We ran r²SCAN on Gd(HF)(BF4)2F (P21/m) and found that its K/μ is 2.13, its longitudinal speed of sound is 4.58 km s⁻¹, its S-wave velocity VS is 2.46 km s⁻¹, its Debye-averaged speed of sound is 2.75 km s⁻¹, its Debye temperature TD is 362 K and its κph,min is 1.0 W/m·K.
When Hf2S3 (C2/m) is calculated with r²SCAN (remark: metallic, and in good metals electrons carry most of the heat), the K/μ is 1.65, the longitudinal speed of sound is 4.65 km s⁻¹, the S-wave velocity VS is 2.69 km s⁻¹, the Debye-averaged speed of sound is 2.99 km s⁻¹, the Debye temperature TD is 329 K and the κph,min is 0.76 W/m·K.
We ran r²SCAN on Sc2Cu (Pnma) (remark: metallic, and in good metals electrons carry most of the heat) and found that its K/μ is 2.42, its longitudinal speed of sound is 5.27 km s⁻¹, its S-wave velocity VS is 2.72 km s⁻¹, its Debye-averaged speed of sound is 3.04 km s⁻¹, its Debye temperature TD is 336 K and its κph,min is 0.82 W/m·K.
We ran r²SCAN on FeIr3 (Pmmm) (remark: metallic, and in good metals electrons carry most of the heat) and found that its K/μ is 1.97, its longitudinal speed of sound is 5.19 km s⁻¹, its S-wave velocity VS is 2.86 km s⁻¹, its Debye-averaged speed of sound is 3.18 km s⁻¹, its Debye temperature TD is 395 K and its κph,min is 1.1 W/m·K.
We ran r²SCAN on CaPtAs (I41md) (remark: metallic, and in good metals electrons carry most of the heat) and found that its K/μ is 2.78, its longitudinal speed of sound is 4.17 km s⁻¹, its S-wave velocity VS is 2.05 km s⁻¹, its Debye-averaged speed of sound is 2.31 km s⁻¹, its Debye temperature TD is 248 K and its κph,min is 0.60 W/m·K. In experiments on CaPtAs (tetragonal noncentrosymmetric CaPtAs type, I41md), the Debye temperature is 260 K (single crystal, calorimetric, low-temperature specific heat).
When CuInSiSe4 (I-4) is calculated with r2SCAN+rVV10, the K/μ is 2.02, the longitudinal speed of sound is 3.73 km s⁻¹, the S-wave velocity VS is 2.04 km s⁻¹, the Debye-averaged speed of sound is 2.27 km s⁻¹, the Debye temperature TD is 233 K and the κph,min is 0.51 W/m·K.
We ran r²SCAN on La4Zr3O12 (P-1) and found that its K/μ is 2.47, its longitudinal speed of sound is 6.17 km s⁻¹, its S-wave velocity VS is 3.16 km s⁻¹, its Debye-averaged speed of sound is 3.54 km s⁻¹, its Debye temperature TD is 430 K and its κph,min is 1.2 W/m·K.
We ran r²SCAN on CaNi4Si4 (I4/m) (remark: metallic, and in good metals electrons carry most of the heat) and found that its K/μ is 2.33, its longitudinal speed of sound is 6.64 km s⁻¹, its S-wave velocity VS is 3.47 km s⁻¹, its Debye-averaged speed of sound is 3.88 km s⁻¹, its Debye temperature TD is 474 K and its κph,min is 1.3 W/m·K.
We ran r²SCAN on CoCu2Al7 (P4/mnc) (remark: metallic, and in good metals electrons carry most of the heat) and found that its K/μ is 1.69, its longitudinal speed of sound is 7.14 km s⁻¹, its S-wave velocity VS is 4.11 km s⁻¹, its Debye-averaged speed of sound is 4.56 km s⁻¹, its Debye temperature TD is 560 K and its κph,min is 1.5 W/m·K.
We ran r²SCAN on Ag4SnBi (F-43m) (remark: metallic, and in good metals electrons carry most of the heat) and found that its K/μ is 4.18, its longitudinal speed of sound is 3.21 km s⁻¹, its S-wave velocity VS is 1.37 km s⁻¹, its Debye-averaged speed of sound is 1.55 km s⁻¹, its Debye temperature TD is 166 K and its κph,min is 0.43 W/m·K.
When C7H3KN2O6 (C2/c) is calculated with r2SCAN+rVV10, the K/μ is 3.91, the longitudinal speed of sound is 3.57 km s⁻¹, the S-wave velocity VS is 1.56 km s⁻¹, the Debye-averaged speed of sound is 1.76 km s⁻¹, the Debye temperature TD is 233 K and the κph,min is 0.74 W/m·K.
When Hf4MnRh3 (P4/mmm) is calculated with r²SCAN (remark: metallic, and in good metals electrons carry most of the heat), the K/μ is 2.95, the longitudinal speed of sound is 4.51 km s⁻¹, the S-wave velocity VS is 2.18 km s⁻¹, the Debye-averaged speed of sound is 2.45 km s⁻¹, the Debye temperature TD is 285 K and the κph,min is 0.75 W/m·K.